DFT results

| compound | space group | system | experiment | functional | result |
|---|---|---|---|---|---|
| orthorhombic MgBeH4 | Cmcm | - | - | r2SCANh | theoretical band gap 4.24 eV |
| CdMn3O4 | R-3m | - | - | r2SCAN+U | volume 11.5 Å³/atom |
| rhombohedral MgCoO3 | R-3 | double counting: following, kelvin: 600 | - | PBEsol+DMFT at 600 K | magnetic ions' share of the states at the poorer edge of the gap by DMFT, taken as 0 if there is no gap or a wide band sets it 78 % |
| hexagonal Nb6SiB2 | P-62m | - | - | PBE | theoretical band gap 0.00 eV |
| tetragonal LiPrOSe | P4/nmm | - | - | PBE | volume 18.9 Å³/atom |
| Na2NiO2 | Immm | no spin | Na2NiO2 (Cmc21): volume 11.84 Å³/atom (diffraction) | r2SCAN | volume 12.1 Å³/atom |
| hexagonal Cs2Pd | P6_3/mmc | - | - | HSE06 | theoretical least direct gap 1.52 eV |
| hexagonal BiHf4Te3 | P-6m2 | - | - | r2SCAN | density 11.39 g/cm³; energy above competing phases 157 meV/atom; cohesive energy 4.83 eV/atom; states at Fermi level 0.40 per eV per atom |